Computed values

wurtzite cadmium telluride was studied in r²SCAN (remark: doubtful: it includes the strain energy of another functional's geometry), where its energy relative to zinc blende equals 3.09 meV atom⁻¹.
Within PBE+D3(BJ), Mo1 S1 Se7 W3 (#156) is found to have a lattice parameter along the a axis of 3.263 Å, a unit-cell edge length c of 25.39 Å, a ρ of 8.739 g/cm3 and a ⟨d_NN⟩ of 2.513 Å.
Cl6 Hf1 Pt1 (#149) (under 3 GPa) was studied in PBE, where its near-Fermi-level density of states (DOS, window half-width ≈ 0.2 eV) equals 0.821 states/eV per atom.
Al1 Ga1 In1 P3 (#8) (under biaxial strain of +1.6% in the (100) plane) was studied in rev-vdW-DF2, where its hole conductivity effective mass (directional harmonic mean) equals 0.229 m0.
Within PBE+D3, Al4 Bi1 Sb3 (#8) (remark: doubtful: it includes the strain energy of another functional's geometry) is found to have a ΔE_f of -0.09 eV per atom.
Within HSEsol, titanium dioxide (#180) is found to have a computed smallest direct gap of 4.975 eV. In the lab, TiO2 (anatase, I41/amd) shows a smallest direct gap of 3.98 eV (experiment quoted from earlier work).
Within PET-OMAD-S (machine-learned potential), Li2 Nb1 O6 Ta1 (#146) (under biaxial strain of +2.4% in the (0001) plane) is found to have an energy relative to the unstrained structure of 7.599 meV atom⁻¹ and an average of the two in-plane principal stresses (tension taken as positive) of 4.606 GPa.
A sheet of silicon was studied in PBEsol (remark: without LO-TO splitting), where its maximum zone-center phonon frequency (no LO-TO splitting) equals 592 cm^-1.
Bi2 Ge1 Se1 Te3 (#44) was studied in HSEsol (remark: doubtful: the gap is so narrow that the bands may be crossed or inverted), where its computed smallest direct gap equals 0.188 eV.
Within HSE06@PBE, a sheet of antimony selenide is found to have an ionization potential of 5.49 eV.
Within PBE, Ba1 Ca1 O6 Ti2 (#123) (under uniaxial strain of -0.8% in the [110] direction) is found to have an energy relative to the unstrained structure of 0.728 meV atom⁻¹ and a stress along the uniaxial loading direction (positive for tension) of -2.174 GPa.
BaTi3O6 (P4/mmm) was studied in PBE, where its near-Fermi-level density of states (DOS, window half-width ≈ 0.2 eV) equals 0.361 states/eV per atom, its spin polarisation near the Fermi level equals 56.89 % and its maximum atom-resolved spin moment equals 1.537 μB.